{"compound": "LaCoSi3", "space_group": "I4mm", "method": "r2SCAN+rVV10", "formation energy [eV per atom]": -0.64}
{"compound": "scheelite strontium tungstate", "method": "r2SCAN+rVV10", "density [g/cm³]": 6.45, "energy above competing phases [meV/atom]": -106, "cohesive energy [eV/atom]": 6.55, "experimental value": "density 6.35 g/cm³ (scheelite, calculated from X-ray cell)"}
{"compound": "Ni4GeSi3", "space_group": "P21/m", "system": "point defect Be_i", "method": "r2SCAN meta-GGA", "binding energy of one added Be atom [eV]": -0.79, "volume that one added Be atom takes up [Å³]": 8.1, "change of the cell's net moment with one Be atom added [μB]": 0.00}
{"compound": "Cu8Mg4Ge4PTe15", "space_group": "Cm", "system": "(0 0 1)-oriented surface", "method": "r2SCAN meta-GGA", "surface energy [J/m²]": 0.38}
{"compound": "Sc4Ti3SnO14", "space_group": "R-3m", "method": "r2SCAN meta-GGA", "magnetic moment [μB per atom]": 0.00}
{"compound": "ilmenite-type lithium niobate", "system": "point defect Co_i", "method": "r2SCAN meta-GGA", "binding energy of one added Co atom [eV]": -2.66, "volume that one added Co atom takes up [Å³]": 10.8, "change of the cell's net moment with one Co atom added [μB]": 1}
{"compound": "ZrRu2", "space_group": "P63/mmc", "system": "(20-23) surface", "method": "r2SCAN meta-GGA", "surface energy [J/m²]": 2.63}
{"compound": "CdGeSbAs", "space_group": "Cc", "method": "r2SCAN+rVV10", "magnetic moment [μB per atom]": 0.00}
{"compound": "AgMg2GaSe4", "space_group": "I-42m", "method": "HSE06 hybrid DFT", "calculated least direct gap [eV]": 2.53, "calculated band gap with spin-orbit coupling [eV]": 2.44}
{"compound": "ScCuSn", "space_group": "P63mc", "method": "r2SCAN meta-GGA", "density [g/cm³]": 6.59, "energy above competing phases [meV/atom]": 18, "cohesive energy [eV/atom]": 4.32, "states at Fermi level [per eV per atom]": 0.15}
{"compound": "ZnWO4", "space_group": "P2/c", "method": "r2SCAN+rVV10", "volume [Å³ per atom]": 10.9, "experimental value": "volume 11.03 Å³/atom (diffraction)"}
{"compound": "Mg8Sn", "space_group": "I4/mmm", "method": "r2SCAN meta-GGA", "density [g/cm³]": 2.56, "energy above competing phases [meV/atom]": 44, "cohesive energy [eV/atom]": 1.93, "states at Fermi level [per eV per atom]": 0.38}
{"compound": "V5Ge3", "space_group": "I4/mcm", "system": "(111) surface", "method": "r2SCAN meta-GGA", "work function [eV]": 4.31}
{"compound": "Sr2Ca(PO4)2", "space_group": "R-3m", "method": "the study of doping limits (r2SCAN, against HSE06's band edges)", "n-type doping limit below the conduction-band bottom [eV]": 2.71, "p-type doping limit above the valence-band top [eV]": 1.33}
{"compound": "GaGeSe", "space_group": "R-3m", "system": "(0001) surface", "method": "r2SCAN meta-GGA", "ionization energy [eV]": 5.18}
{"compound": "Sn5SbTe4", "space_group": "I4/mmm", "method": "r2SCAN+rVV10", "density [g/cm³]": 6.59, "energy above competing phases [meV/atom]": 17, "cohesive energy [eV/atom]": 3.23, "states at Fermi level [per eV per atom]": 0.24}
{"compound": "NaNbO2F2", "space_group": "P21/c", "method": "r2SCAN+rVV10", "density [g/cm³]": 3.99, "energy above competing phases [meV/atom]": -19, "cohesive energy [eV/atom]": 5.67}
{"compound": "Al6Ge5", "space_group": "R-3c", "system": "neutral point defect V_Al", "method": "r2SCAN meta-GGA", "change of the net moment by a vacancy [μB]": 0.00}
{"compound": "Na2SrO2", "space_group": "P-3m1", "system": "start: r²SCAN", "method": "GW (G0W0@r2SCAN)", "calculated band gap [eV]": 5.24}
{"compound": "Cu8Ga7TcO16", "space_group": "P1", "method": "r2SCAN meta-GGA", "shear modulus [GPa]": 35, "Young's modulus [GPa]": 94}
{"compound": "SrIrGa3", "space_group": "Cmcm", "system": "(1 1 0)-oriented surface", "method": "RPBE", "adsorption energy of H by RPBE [eV]": -0.138, "adsorption energy of CO by RPBE [eV]": -0.91, "adsorption energy of H less that of CO by RPBE [eV]": 0.77}
{"compound": "ZrN (zirconium nitride)", "space_group": "P63/mmc", "method": "HSE06 hybrid DFT", "calculated band gap [eV]": 0.00, "experimental value": "ZrN (Fm-3m): band gap 0 eV (a metal, no gap)"}
{"compound": "Li5Sr2Pd5", "space_group": "Pmmm", "method": "r2SCAN meta-GGA", "shear modulus [GPa]": 25, "Young's modulus [GPa]": 65}
{"compound": "Mg3Pd3Zn2", "space_group": "Immm", "system": "(0 1 3)-oriented surface", "method": "r2SCAN meta-GGA", "work function [eV]": 3.34}
{"compound": "Zr3Fe4Si4", "space_group": "Immm", "method": "r2SCAN meta-GGA", "energy of the cheapest swap of two unlike atoms [eV]": 1.87}
{"compound": "CaSnSe2", "space_group": "R-3m", "system": "(0001)-oriented surface", "method": "r2SCAN+rVV10", "surface energy [J/m²]": 0.37}
{"compound": "AgZn2InTe4", "space_group": "I-4", "system": "carriers: holes", "method": "HSE06 hybrid DFT", "hole mass in HSE06, in the lightest direction [mₑ]": 0.45, "hole mass in HSE06, in the heaviest direction [mₑ]": 0.47, "assured density-of-states mass of the holes in HSE06 [mₑ]": 0.71, "complexity factor of the holes in HSE06": 1.9, "assured complexity factor of the holes in HSE06": 1.9, "least vertical distance from the holes' band to the next, near its edge, in HSE06 [eV]": 0.00}
{"compound": "β-silicon nitride", "space_group": "P63/m", "system": "point defect S_i", "method": "r2SCAN, against HSE06's band edges", "defect's donor level, below the conduction-band bottom [eV]": 4.41, "defect's acceptor level, above the valence-band top [eV]": 2.98, "defect's deepest level, from the nearer band edge [eV]": 2.79}
{"compound": "RbOCN (rubidium cyanate)", "space_group": "Ima2", "method": "derived from HSE06, and from the study of self-trapping (r2SCAN, with the carrier's self-interaction removed), with any spin-orbit correction", "calculated band gap, with any spin-orbit shift, less the depth of the self-trapped hole's level [eV]": 4.31}
{"compound": "TlSmW2O8", "space_group": "C2/m", "method": "r2SCAN meta-GGA", "density [g/cm³]": 8.42, "energy above competing phases [meV/atom]": 8}
{"compound": "ferruccite (sodium tetrafluoroborate)", "space_group": "Cmcm", "method": "r2SCAN+rVV10", "density [g/cm³]": 2.70, "energy above competing phases [meV/atom]": -201, "cohesive energy [eV/atom]": 5.04, "experimental value": "density 2.47 g/cm³ (orthorhombic)"}
{"compound": "manganese aluminate spinel", "method": "r2SCAN+U, quasi-harmonic to first order", "mean linear thermal expansion at 300 K by r2SCAN+U [10⁻⁶/K]": 5.7, "mean linear thermal expansion from 300 to 1000 K by r2SCAN+U [10⁻⁶/K]": 7.6, "mean Grüneisen parameter at 300 K by r2SCAN+U": 1.16, "thermal pressure coefficient at 300 K by r2SCAN+U [MPa/K]": 3.35, "experimental value": "linear thermal expansion coefficient 7.9 10⁻⁶/K (spinel, listed for 800 °C)"}